Computed values

When the (100) surface of Nb4V2C3N3 in C2/m (9.1 Å film) is calculated with DFT (PBEsol), the density of states within about 0.2 eV of the Fermi level is 0.448 states/eV per atom.
We ran PBE+D3(BJ) on TiCl$_{4}$ in P2/c and found that its volume is 24.8 Å³/atom. When TiCl4 (P21/c) is measured, the volume is 29.62 Å³/atom (150 K, diffraction).